Simulation summary

PBE gives alpha-germanium(II) telluride a volume of 28 Å³ per atom. Experiment gives GeTe (Fm-3m) a volume of 27.27 Å³/atom (diffraction).